Simulation summary

* orthorhombic MgGe2 (#63): r²SCAN volume 19 Å³ per atom
* λ-tantalum pentoxide: r²SCAN (remark: without LO-TO splitting) highest zone-center phonon 877 cm⁻¹
* trigonal CaLa2GeBr4 (#164): r2SCAN+rVV10 density 4.46 g/cm³, energy above competing phases 5 meV/atom, cohesive energy 4.52 eV/atom
* LaAlO3 (Imma): G₀W₀@r2SCAN least direct gap by G0W0 from r2SCAN 5.74 eV, excess of the least direct gap over the band gap by G0W0 from r2SCAN 0.00 eV; vs measured: LaAlO3 (perovskite, R-3c): band gap = 5.6 eV
* monoclinic ThCoH4 (#11): r²SCAN density 8.75 g/cm³, energy above competing phases 20 meV/atom, cohesive energy 3.77 eV/atom, states at Fermi level 0.06 per eV per atom
* orthorhombic beryllium metaphosphate (BeP2O6) (#20): r2SCAN+rVV10 volume 14 Å³ per atom; vs measured: BeP2O6 (P21/c): volume = 11.51 Å³/atom (diffraction)
* monoclinic Li3ZnSbO5 (#8): HSE calculated band gap 3.0 eV
* orthorhombic Y2RhB6 (#51): r²SCAN calculated band gap 0.0 eV
* Cs2InBiH2 (Imm2): r2SCAN+rVV10 with independent particles and r2SCAN+rVV10's gap electronic permittivity by independent particles 6.96, spread of the onset of absorption between polarisations 0.39 eV
* trigonal Lu2PBr2 (#164): r²SCAN phonon-limited resistivity at 300 K along the best direction 19.75 μΩ cm, ratio of the highest to the lowest resistivity by direction 83.44, phonon-limited resistivity at 77 K by Ziman's formula in r2SCAN 5.36 μΩ cm, rise of the phonon-limited resistivity with temperature at 300 K in r2SCAN 0.36 % per K, Drude lifetime of the electrons at 300 K in r2SCAN 13.5 fs, plasma energy in r2SCAN 3.51 eV
* tetragonal lead selenate (PbSeO4) (#88), temperature: 300: Boltzmann equation in PET-MAD, on a structure that the potential relaxed and DFT didn't share of the lattice thermal conductivity that is tunnelling between modes at 300 K by the Boltzmann equation in a learned potential 17 %, share of the heat-carrying phonons' scattering that is by four-phonon collisions at 300 K by the Boltzmann equation in a learned potential 12 %, free path beyond which half of the heat is carried at 300 K by the Boltzmann equation in a learned potential 6.2 nm
* triclinic Zn2Se4O9 (#2): r2SCAN+rVV10 formation energy -1.0 eV per atom
* monoclinic Cu2MgHfSe4 (#6), temperature: 600, doping: 20: scattering in proportion to the density of states in r2SCAN with spin-orbit coupling Seebeck coefficient with 10²⁰ electrons per cm³ at 600 K, with scattering in proportion to the density of states -246 μV/K, Seebeck coefficient with 10²⁰ holes per cm³ at 600 K, with scattering in proportion to the density of states 163 μV/K
* PbPt(CN)4 (P2/c): r2SCAN+rVV10 volume 17 Å³ per atom
* triclinic PbCd5Ti7O20 (#1): r²SCAN magnetic moment 0.0 μB per atom
* tetragonal SrPd2Cd2 (#139): r²SCAN phonon-limited resistivity at 300 K along the best direction 7.57 μΩ cm, ratio of the highest to the lowest resistivity by direction 1.47, phonon-limited resistivity at 77 K by Ziman's formula in r2SCAN 1.74 μΩ cm, rise of the phonon-limited resistivity with temperature at 300 K in r2SCAN 0.345 % per K, Drude lifetime of the electrons at 300 K in r2SCAN 23.5 fs, plasma energy in r2SCAN 4.96 eV